First-principles data

tetragonal HfO$_2$ was studied in TASK, where its calculated widest gap near the Fermi level equals 5.976 eV and its calculated gap between filled and empty levels equals 5.976 eV. As measured, HfO2 (phase not stated) has a band gap of 5.9 eV.
Within GW (G0W0 from HSE06), neutral arsenic on the phosphorus site in Ga$_3$PAsSb (Pmn2$_1$) (24-atom host supercell) is found to have a calculated widest gap near the Fermi level of 1.200 eV and a calculated gap between filled and empty levels of 1.200 eV.
A niobium substitutional on tantalum in a sheet of TaTe$_2$ (1/12 substitution) was studied in HSE06 (remark: doubtful: the cells may differ in a second way, such as a distortion that only some of them made, so their differences needn't come from the stated change), where its calculated widest gap near the Fermi level equals 0.312 eV and its calculated gap between filled and empty levels equals 0.312 eV.
ordered W$_{0.75}$Mo$_{0.25}$S$_{0.25}$Se$_{1.75}$ (Pm) was studied in MS-B86bl, where its calculated widest gap near the Fermi level equals 1.090 eV and its calculated gap between filled and empty levels equals 1.090 eV.
The neutral lead vacancy in Sr$_3$PbTe$_4$ (P4/mmm) (32-atom host supercell) was studied in PBEsol, where its calculated widest gap near the Fermi level equals 1.355 eV and its calculated gap between filled and empty levels equals 0.000 eV.
NaAuPbSe$_2$ (P$\bar{1}$) was studied in B3LYP, where its calculated widest gap near the Fermi level equals 1.885 eV and its calculated gap between filled and empty levels equals 1.885 eV.
Cs$_2$UO$_4$ (I4/mmm) was studied in HSE06, where its calculated widest gap near the Fermi level equals 3.659 eV and its calculated gap between filled and empty levels equals 3.659 eV.
ordered W$_{0.75}$Mo$_{0.25}$S$_{0.5}$Se$_{1.5}$ (P$\bar{6}$m2) was studied in TPSSh, where its calculated widest gap near the Fermi level equals 1.311 eV and its calculated gap between filled and empty levels equals 1.311 eV.
B substituting for Al in In3Ga3Al2N8 (C222) (12.5% B) was studied in r2SCAN+D3(BJ), where its calculated widest gap near the Fermi level equals 1.450 eV and its calculated gap between filled and empty levels equals 1.450 eV.
Within PBEsol, the neutral gallium vacancy (next to 1 Ga, 2 S and 1 Se) in a sheet of ordered GaSe$_{0.5}$S$_{0.5}$ (32-atom host supercell) is found to have a calculated widest gap near the Fermi level of 1.826 eV and a calculated gap between filled and empty levels of 0.000 eV.
Within HSE06, neutral arsenic on the indium site (next to 2 As and 2 Sb) in ordered InAs$_{0.2}$Sb$_{0.8}$ (Cm) (30-atom host supercell) is found to have a calculated widest gap near the Fermi level of 0.552 eV and a calculated gap between filled and empty levels of 0.552 eV.
Within DD-r2SCANH, an aluminum substitutional on indium (site 1 of 7) in ordered In$_{0.875}$Ga$_{0.125}$Se$_{0.625}$S$_{0.375}$ (P3m1) (dopant: Al, 4.76%) is found to have a calculated widest gap near the Fermi level of 1.575 eV and a calculated gap between filled and empty levels of 1.575 eV.
Ga4As3Sb (I-42m) was studied in r2SCAN, where its calculated widest gap near the Fermi level equals 0.644 eV and its calculated gap between filled and empty levels equals 0.644 eV. In experiments on GaAs0.75Sb0.25 (alloy, F-43m), the band gap is 1.08 eV (film, 300 K, photoemission).
Within DSH, SrPbTi$_2$O$_6$ (P$\bar{1}$) is found to have a calculated widest gap near the Fermi level of 4.774 eV and a calculated gap between filled and empty levels of 4.774 eV. In experiments on Pb0.5Sr0.5TiO3 (alloy), the optical gap is 3.55 eV (film).
Within B3PW91, neutral cobalt on the antimony site in CoSb$_2$O$_6$ (P$\bar{3}$1m) (27-atom host supercell) (remark: not the ground state; doubtful) is found to have a calculated widest gap near the Fermi level of 1.435 eV. In the lab, undoped CoSb2O6 (P42/mnm) shows an optical gap of 1.82 eV (powder, UV-visible spectroscopy).
A nitrogen substitutional on oxygen in NaO (P6$_3$/mmc) (1/16 substitution) was studied in TPSSh, where its calculated widest gap near the Fermi level equals 1.267 eV, its calculated gap between filled and empty levels equals 0.000 eV, its net spin moment of the cell equals 1 μB and its largest spin moment on one atom equals 0.500 μB.